Task: estimate the QSGW with the vertex result for rhombohedral Rb$_2$Al$_2$As$_2$O$_7$ in No. 166.
Answer: bandgap E$_g$ (QSGW + vertex) 7.88 eV and vertex-corrected QSGW direct band gap 7.94 eV

Q: What does QSGW with the vertex give for cubic perovskite strontium germanate?
A: The bandgap E$_g$ (QSGW + vertex) is 3.40 eV and the vertex-corrected QSGW direct band gap is 4.11 eV.
Experimentally, it has a band gap of 2.7 eV (cubic perovskite) and a smallest direct gap of 3.5 eV (cubic perovskite).